Simulation summary

* LaV2Al20 (Fd-3m): rVV10 a 14.591 Å; vs observed: a = 14.622 Å (CeCr2Al20-type cubic, powder, 300 K, X-ray diffraction)
* delafossite copper(I) gallium oxide: B3LYP a 3.017 Å, lattice constant c 17.242 Å; vs observed: a = 3.028, c = 17.112 Å (diffraction)